First-principles data

r²SCAN gives L12 PdAu3 (Pm-3m) an E_form of -0.09 eV atom⁻¹. In the lab, PdAu3 (alloy, Fm-3m) shows a formation enthalpy of -32 kJ/mol (298 K, direct reaction calorimetry).

r²SCAN predicts that PbCsAsSe3 (P2_13) has an E_form of -0.71 eV atom⁻¹.

r²SCAN+rVV10 gives Zr3CO4 (P4_2/mmc) an E_form of -2.79 eV atom⁻¹.

r²SCAN gives HfSi2N4 (P21/c) an E_form of -1.41 eV atom⁻¹.